Compound	Symmetry	Functional	Remark	Result	experimental value
RbAuCl₄	C2/c, #15	rev-vdW-DF2	-	calculated least direct gap 1.83 eV	-
LiGdF4	I41/a	rev-vdW-DF2	-	bulk modulus 79 GPa	bulk modulus = 76 GPa (Birch-Murnaghan fit)
CrB-type NbB	-	r2SCAN	-	volume 11.4 Å³ per atom	volume = 11.39 Å³/atom (diffraction)
cubic Laves phase GdAl₂	-	r2SCANh	-	volume 20.5 Å³ per atom	-
Tl2TeI6	P21/c	B3LYP	it relaxed far from the starting structure	lattice constant a 8.313 Å; lattice constant b 9.305 Å; lattice constant c 14.195 Å; cell angle β 124.29 degrees	a = 7.765, b = 8.174, c = 13.756 Å (X-ray powder diffraction, on the paper's own axes)
α-KNO₃	Pnma, #62	r2SCAN+D3	-	electronic permittivity 2.11	-
BaCuTeF	P4/nmm	LAK	-	volume 24.1 Å³ per atom	-
LaIr₂	Fd-3m, #227	MACE-MPA-0 (a learned potential that was trained on PBE), at its own relaxed structure and not DFT's	-	volume 19.4 Å³ per atom	volume = 18.92 Å³/atom (diffraction)
D019 YAl3	P63/mmc	vdW-DF2	-	lattice constant a 6.438 Å; lattice constant c 4.591 Å	a = 6.299, c = 4.584 Å (hexagonal, low-temperature)
Mn5Si3O12	Ia-3d	BLYP	-	volume 10.9 Å³ per atom	volume = 10.40 Å³/atom (diffraction)
YB6	Pm-3m	PBE	-	bulk modulus 173 GPa	bulk modulus = 165.9 GPa (cubic CaB6-type, 300 K, synchrotron X-ray diffraction in diamond anvil cell)
AlTi₄N₃	P6₃/mmc, #194	LAK	-	bulk modulus 210 GPa	bulk modulus = 216 GPa (powder, synchrotron X-ray diffraction in a diamond anvil cell to 55 GPa)